First-principles data

Calculations on MgNb$_{3}$Ir$_{2}$NiIn$_{2}$ (space group Amm2) with HSE06 yield a calculated band gap of 0.0 eV.

With mBEEF, we obtain for BiInNa2I6 (space group R3) a calculated band gap of 1.9 eV.

Experiment gives SiO2 (quartz, P3121) a band gap of 9.0 eV (approximate). Calculations on SiO$_{2}$ (space group I4$_{1}$/amd) with HSE06 yield a calculated band gap of 8.5 eV.

Experimentally, In0.75Ga0.25P (P63mc) has a band gap of 1.6 eV (nanostructure, 10 K, photoluminescence assigned to band-to-band emission). With AM05, we obtain for In$_{3}$GaP$_{4}$ (space group R-3m) a calculated band gap of 0.0 eV.

Calculations on BeSnPSb (space group Cc) with HISS yield a calculated band gap of 0.9 eV.

With HISS, we obtain for Pt6Pd5Si (space group Cmmm) (on the lattice of Pt6Ni5Si) a calculated band gap of 0.0 eV.

With HSE06, we obtain for CaS$_{2}$O$_{7}$ (space group P-1) a calculated band gap of 7.6 eV.

Experimentally, Lu2Si2O7 (C2/m) has an optical gap of 7.15 eV (10 K, exciton peak in synchrotron VUV luminescence excitation). With revTPSS, we obtain for Lu$_{2}$Si$_{2}$O$_{7}$ (space group Fd-3m) a calculated band gap of 5.2 eV.